According to DFT-r2SCAN, TiMn2B2 (space group I4/mmm) has an average volume per atom of 10 Å³/atom.
At the r2SCAN+rVV10 level, monoclinic C6H18Cl4P2Si (space group #14) shows an average volume per atom of 11 Å³/atom. Measurements on C6H18Cl4P2Si (P21/c) find a volume of 11.17 Å³/atom (120 K, diffraction).